Computed values

LuTaC2 [P4/mmm] by r2SCAN+rVV10 -> formation energy from the elements -0.67 eV atom⁻¹
HgVO3 [P-1] by r2SCAN+rVV10 -> min. optical phonon freq. (Γ point) 46 cm-1, top of the phonon spectrum at Γ with the LO–TO correction applied 1019 cm-1
Fe3Pt2Cu [Cmmm] by r2SCAN+rVV10 -> net magnetization 1.68 Bohr magnetons per atom
Li2 Si1 Sr1 Te4 [#121] by r2SCAN+rVV10 -> mean atomic volume 29.6 Å^3/atom
Al2 Ba3 F12 [#58] by r²SCAN -> formation energy from the elements -4.11 eV atom⁻¹
Cs2 Cu1 I6 Sc1 [#225] by r2SCAN+rVV10 -> formation energy from the elements -1.30 eV atom⁻¹
Co1 Ge1 Nb4 [#124] by r2SCAN with the coupling to phonons -> electronic specific heat coefficient γ calculated with r2SCAN 18.91 mJ/(mol K²)
Al2 Ba3 Sn2 [#71] by PBEsol -> ρel-ph (T = 300 K, lowest-resistivity direction) 44.90 uOhm cm, ρ_max/ρ_min over crystal directions 15.25, phonon-limited electrical resistivity at 77 K from the Ziman formula 17.53 uOhm cm, temperature coefficient of the phonon-limited resistivity at 300 K 0.349 % per K, Drude relaxation time at 300 K 13.0 fs, unscreened plasma energy ħω_p calculated with the PBEsol functional 2.06 eV
Cu2 O16 P2 Th9 [#166] by r²SCAN -> mean atomic volume 15.2 Å^3/atom
RbBiTe2 [R-3m] by r2SCAN+rVV10 -> crystallographic density Dx 5.97 g/cm3, energy relative to competing phases -38 meV atom⁻¹, cohesive energy Ec 2.82 eV atom⁻¹
Li2 Sn5 [#127], compare: mixture by RPBE -> RPBE band gap 0.00 eV
Au1 H2 Li1 O2 [#72] by HSE06 -> computed band gap 1.92 eV
TlSc(SO4)2 [P-3m1] by r2SCAN with spin-orbit coupling -> r2SCAN spin splitting at the valence band maximum 0.000 meV, Rashba parameter at the VBM (r2SCAN) 0.00 eV Å, CB-edge spin splitting Δc from r2SCAN 0.000 meV, αR (CBM, r2SCAN) 0.00 eV Å, valley splitting at the valence band maximum (r2SCAN) 0.000 meV
thallium indium selenide (TlInSe2) [#160], temperature: 600, carriers: electrons, doping: 19 by strained cells' stresses (r2SCAN+rVV10) -> longitudinal elastic constant cl (input to AMSET) 78 GPa
Na2 Sb1 Se3 Tl1 [#198] by r2SCAN+rVV10 -> formation energy from the elements -0.74 eV atom⁻¹
LuPtAu [I4mm] by PBEsol -> net magnetization 0.00 Bohr magnetons per atom
La1 Re2 Si2 [#74] by linear response in r2SCAN -> electron-phonon mass enhancement parameter λ 0.26
Li2 Mg2 Pt1 Sr1 [#164] by PBEsol -> computed band gap 0.00 eV
Hf2 S3 [#160] by r²SCAN -> mean atomic volume 20.7 Å^3/atom
Co1 Fe2 Ga1 [#216] by r²SCAN -> mean atomic volume 11.8 Å^3/atom; vs experiment: Co1 Fe2 Ga1 (Fm-3m): volume 11.99 Å³/atom (diffraction)
Pd2 Po1 Sn1 [#187] by r2SCAN, from the optical spectrum -> intraband plasma frequency 5.54 eV
BaAg2MgV2O8 [P-3] by HSE06 -> computed minimum direct band gap 4.54 eV
Al1 F4 In1 [#140] by r2SCAN, on the structure from r2SCAN -> ion-clamped dielectric constant from the r2SCAN meta-GGA 3.19
Cs1 F2 Rb1 [#225] by r²SCAN -> net magnetization 0.00 Bohr magnetons per atom
La2SiI [P63/mmc] by r²SCAN -> r2SCAN square-wire resistivity ρ (w = 8 nm, T = 300 K) 44.5 uOhm cm
Ba1 K6 O20 P8 [#2] by r2SCAN+rVV10 -> crystallographic density Dx 2.60 g/cm3, energy relative to competing phases 123 meV atom⁻¹, cohesive energy Ec 5.00 eV atom⁻¹
CaC2-type barium dioxide, gap: HSE06, wavelength: 589, thickness: 500 by r2SCAN+rVV10 -> computed Kane energy parameter of the lowest vertical band-to-band transition 0.00 eV
HfSnS3 [Pnma] by HSE06 -> formation energy from the elements -1.25 eV atom⁻¹
Na2LiTl2 [I4/mmm] by r²SCAN -> crystallographic density Dx 5.82 g/cm3, cohesive energy Ec 1.74 eV atom⁻¹, N(EF) 0.425 per eV per atom
Ga1 S1 Si1 [#166] by r2SCAN+rVV10 -> effective hole mass mh* along the direction of largest mass 0.69 mₑ, energy separation between the highest and second-highest valence bands at the VBM k-point 0.04 eV, smallest vertical gap to the next band up among states near the conduction band edge 0.89 eV, smallest energy separation to the next band among states near the valence band maximum 0.00 eV, average in-plane me* 0.21 mₑ
Ac3 Al1 Mg1 S7 [#173] by time-dependent r2SCAN -> position of the main maximum of −Im(1/ε) in TD-DFT 24.1 eV
Ba2 O6 Pb1 Tl1 [#148] by r²SCAN -> crystallographic density Dx 8.20 g/cm3, cohesive energy Ec 4.29 eV atom⁻¹, N(EF) 0.315 per eV per atom